Zn₂₈Ir₂₈B [P3], treated as non-magnetic by r²SCAN => density 15.28 g/cm³, cohesive energy 4.51 eV/atom, states at Fermi level 0.35 per eV per atom
KTa2W2N5 [P-6m2] by GGA-PBEsol => net magnetic moment 0.0 μB per atom
BaScN3 [Cmme], (113) surface by r²SCAN+rVV10 => surface energy 0.9 J/m²
Hf₈ON₇ [Fm3̄m] by r²SCAN => density 13.76 g/cm³, cohesive energy 7.39 eV/atom, states at Fermi level 0.282 per eV per atom
Sc₁₂CsAs₆Te₉ [P6̄2m] by r²SCAN+rVV10 => formation energy -1.5 eV per atom
Ga₃ScBi₄Ba₈O₂₄ [I4/mmm] by r²SCAN => bulk modulus 139 GPa
Al₂FeY [Cmcm] by r²SCAN => bulk modulus 86 GPa
SrNd2Ga2O7 [Cc], (010) surface by r²SCAN => surface energy 1.3 J/m²
ZrNa₂Cl₆ [P4₂/mnm] by HSE06 => calculated least direct gap 4.61 eV
InGaN2 [C2] by r²SCAN => shear modulus 77 GPa, Young's modulus 200 GPa
(202̄1)-oriented NiAs-type SnPt surface by GGA-PBEsol => work function 4.6 eV
BOF [Pca2₁] by r²SCAN => formation energy -2.8 eV per atom [experiment: B3O3F3 (phase not stated): formation enthalpy = -2454 kJ/mol (298.15 K, solution calorimetry)]
Ti17N18 [P3m1] by r²SCAN+rVV10 => shear modulus 188 GPa, Young's modulus 465 GPa
Sm6WMo5O18 [P21] by r²SCAN+U => density 8.00 g/cm³, energy above competing phases 34 meV/atom
Al₁₃Li₁₂O₂₆ [P1̄], neutral O vacancy, O-rich by r²SCAN => formation energy 0.2 eV
Rb2SnO3 [Cmcm] by HSE06 => calculated band gap 3.9 eV
Cu₄PSe₄I [I4̄], H at an interstitial site by the study of a defect (r²SCAN, against HSE06's band edges) => defect's formation energy in mid-gap, under the growth that favours it 1.64 eV
Hf₉GeSi₄ [I4/mcm], O at an interstitial site by r²SCAN => binding energy of one added O atom 4.82 eV, volume that one added O atom takes up 6.5 Å³, change of the cell's net moment with one O atom added 0.00 μB
wurtzite-stannite MgCu₂SiS₄ by HSE06 => calculated least direct gap 3.06 eV, density 3.37 g/cm³, energy above competing phases -26 meV/atom [experiment: band gap = 3.2 eV (powder, UV/Vis/NIR diffuse reflectance), density = 3.392 g/cm³ (orthorhombic, from X-ray cell)]
SrH₂Te₂O₈ [P2₁/c] by r²SCAN => calculated band gap 3.0 eV
MgCu₂SiTe₄ [I4̄] by r²SCAN+rVV10 => net magnetic moment 0.0 μB per atom
Y₈C₃ [R3̄m] by r²SCAN+D4 => formation energy -0.3 eV per atom
(130)-oriented AlFeMn₂Zr₂ surface [Cmcm] by r²SCAN => work function 4.1 eV
NiAl6TiO12 [P-1], (1-21) surface by r²SCAN => surface energy 1.8 J/m²
(001)-oriented SnRh₄FeMn₂ surface [Pmmn] by r²SCAN => work function 4.5 eV
Li18Cd11Sn9SbHS39 [P1] by HSE06 => calculated band gap with spin-orbit coupling 2.64 eV
SrHfO3 [Pnma], (121) surface by r²SCAN+rVV10 => surface energy 1.6 J/m²
(131)-oriented VTa₂C₃ surface [C2/m] by r²SCAN => work function 3.8 eV
Bi₄Re₁₆Ta₁₄Ti₄K [P4/mmm] by r²SCAN => volume 18 Å³ per atom
V₂UO₈ [Pnma] by r²SCAN => energy of a vacancy of O in a face 3.42 eV
Li2MgCl4 [Cmmm], (201) surface by r²SCAN+rVV10 => ionization potential 7.7 eV
IrPSe [P2₁3] by r²SCAN+rVV10 => bulk modulus 193 GPa